HgTlGaSnBr4 [Cm] by PET-MAD-S 1.6 (machine-learned potential) -> shear modulus (Hill average) 7.41 GPa, Young's modulus (Hill average) 18.85 GPa, Poisson's ratio (Hill average) 0.272, longitudinal speed of sound in a polycrystal 2.016 km/s, transverse speed of sound in a polycrystal 1.129 km/s, elastic Debye temperature 117.1 K
Ge1 La1 P1 Pd1 [#129] by r2SCAN+D3(BJ)-ATM -> volume 21.2 Å³ per atom
Mg2 O6 Sb1 Y1 [#148], fixed Mg₂BiSbO₆ cell by DSH -> theoretical band gap 6.99 eV
Li [Im-3m], +2.4% uniaxial strain along [001] by HISS -> density of states within about 0.2 eV of the Fermi level 0.396 states/eV per atom, mean Fermi velocity 10.34 10⁵ m/s, energy relative to the unstrained cell -0.183 meV/atom, uniaxial stress, positive in tension 0.055 GPa
Rb2ScInI4Br2 [P-1] by r2SCAN+D3(BJ)-ATM+SOC -> energy of mixing from Rb2ScInI6 and Rb2ScInBr6 in the R-3 structure -9.090 meV/atom
tin niobate [#15], uniaxial strain ∥ [100]: -1.2% by SevenNet-0 (machine-learned potential) -> energy relative to the unstrained cell 0.602 meV/atom, uniaxial stress, positive in tension -1.224 GPa
Tc2As3P5 [P1] by r2SCAN -> electron effective mass 0.63 electron masses
intermetallic Y₂Zr₂Zn₃Cd [#107] by r2SCAN -> formation energy -0.29 eV per atom
yttrium gallium silicide (Y₂GaSi₂) [#127] by PET-OMat-S (machine-learned potential) -> lowest optical phonon at the zone centre (negative if imaginary) 69.48 cm⁻¹
Ge3 Se3 Sn1 Te1 [#6], (001) biaxial strain, ε = -0.8% by r2SCAN+rVV10 -> energy relative to the unstrained cell 0.869 meV/atom, mean in-plane stress, positive in tension -0.681 GPa
As1 B4 N2 P1 [#156], shear strain of +0.75% between the [112̄0] and [0001] directions by GFN1-xTB (tight binding) -> lowest optical phonon at the zone centre (negative if imaginary) 127.5 cm⁻¹
europium palladium copper phosphide (Eu₂PdCuP₂) [#187] by r2SCAN -> magnetic moment 2.25 μB per atom
LuCuO2 [P63/mmc], -1% biaxial strain in the (10-10) plane by r2SCAN+D3(BJ)-ATM -> volume 14.2 Å³ per atom
intermetallic BaMg₂Ag₃ [#191] by r2SCAN -> volume 24.0 Å³ per atom
lead manganese fluoride (PbMnF₆) [#148] by r2SCAN -> volume 14.5 Å³ per atom
anti-CdI2-type dititanium monoxide, uniaxial strain ∥ [11̄00]: +1% by GFN1-xTB (tight binding) -> density of states within about 0.2 eV of the Fermi level 2.301 states/eV per atom, mean Fermi velocity 0.800 10⁵ m/s, energy relative to the unstrained cell 0.716 meV/atom, uniaxial stress, positive in tension 1.726 GPa
intermetallic Ir₃Mg [#65], fixed Ir₃Zn cell by HSE06 -> density of states within about 0.2 eV of the Fermi level 0.537 states/eV per atom, mean Fermi velocity 6.481 10⁵ m/s
intermetallic LaRhGa₃ [#42] by PET-OMAD-S (machine-learned potential) -> highest zone-centre vibration of the computed cell 248.5 cm⁻¹
Mg4 S1 Se1 Te2 [#8] by r2SCAN -> lowest optical phonon at the zone centre (negative if imaginary) 51.94 cm⁻¹
Cu3 Se3 Ta1 Te1 [#160] by OFR2 -> formation energy -0.47 eV per atom
intermetallic ZrTaV₁₀ [#12] by r2SCAN -> density of states within about 0.4 eV of the Fermi level 1.558 states/eV per atom
spinel dimagnesium silicate, (110) biaxial strain, ε = +3% by PBEsol -> volume 9.8 Å³ per atom; vs measured: unstrained Mg2SiO4 (Fd-3m): volume 9.36 Å³/atom (diffraction)
Al2 As3 Bi2 In3 [#160] by PBEsol -> lowest optical phonon at the zone centre (negative if imaginary) 19.74 cm⁻¹
manganese selenogallate [#82], (001)-plane biaxial strain: -3.6%, cell clamped out of plane by mBJ -> magnetic moment 0.71 μB per atom
zinc-blende BP [F-43m] by r2SCAN -> lattice constant a 4.537 Å, density 2.973 g/cm³, mean distance to the nearest neighbour 1.964 Å, mean distance from P to its 4 nearest neighbours 1.964 Å; vs measured: a = 4.54 Å (zinc blende, single crystal, 300 K, single-crystal XRD), density 2.9 g/cm³
Hf2Si3C4Ge [R3m], at 6 GPa by PBEsol (remark: without LO-TO splitting) -> highest zone-center phonon 847 cm⁻¹
Sc2Ga3N5 [Imm2], on the lattice of Sc2Al3N5 by PBEsol (remark: without LO-TO splitting) -> highest zone-center phonon 717 cm⁻¹
B2Al4P5As [P3m1], +1.5% biaxial strain in the (0001) plane by N12 -> volume 17.7 Å³ per atom
potassium niobium fluoride (K₂NbF₄) [#139] by PET-MAD-S 1.6 (machine-learned potential) (remark: without LO-TO splitting) -> highest zone-center phonon 545 cm⁻¹
intermetallic V₄Ir₆AlIn [#139] by PBEsol -> formation energy -0.47 eV per atom
magnesium platinum tin germanide (Mg₄Pt₂SnGe) [#187] by PBEsol -> elastic constant C33 168.6 GPa, elastic constant C44 40.14 GPa, Poisson's ratio (Hill average) 0.294, longitudinal speed of sound in a polycrystal 4.511 km/s, transverse speed of sound in a polycrystal 2.437 km/s, elastic Debye temperature 306.1 K
yttrium ruthenium phosphide (YRu₂P₂) [#139], shear strain of +2.25% between the [100] and [001] directions by PET-OMat-S (machine-learned potential) -> energy relative to the unstrained cell 2.145 meV/atom, shear stress 1.900 GPa